Computed values

When orthorhombic CaSnO3 (calcium stannate) in Pnma is calculated with BLYP, the atomic volume is 13.2 Å^3/atom. Experimentally, CaSnO3 (Pnma) has a volume of 12.42 Å³/atom (diffraction).
When chalcopyrite zinc silicon arsenide is calculated with r²SCAN0, the atomic volume is 21.3 Å^3/atom.
We ran B3LYP on Zr3Al in Pm-3m and found that its atomic volume is 21.4 Å^3/atom. In experiments on Zr3Al (Pm-3m), the volume is 21.18 Å³/atom (diffraction).
When cubic HgCr2Se4 (mercury chromium selenide) in Fd-3m is calculated with revPBE, the atomic volume is 23.7 Å^3/atom.
We ran r2SCAN on Heusler Ni2NbGa in Fm-3m and found that its atomic volume is 13.1 Å^3/atom.
We ran PBE0 on monoclinic Ca1 O5 Si1 Sn1 in C2/c and found that its atomic volume is 12.3 Å^3/atom. As measured, it has a volume of 12.16 Å³/atom (diffraction).
We ran r²SCAN+D3 on BaMnO3 in P63mc and found that its atomic volume is 13.4 Å^3/atom. Measurements on BaMnO3 (P63/mmc) find a volume of 13.03 Å³/atom (diffraction).
When HgIn2Te4 in I-42m is calculated with SCAN, the atomic volume is 35.3 Å^3/atom. Experimentally, HgIn2Te4 (I-4) has a volume of 33.81 Å³/atom (diffraction).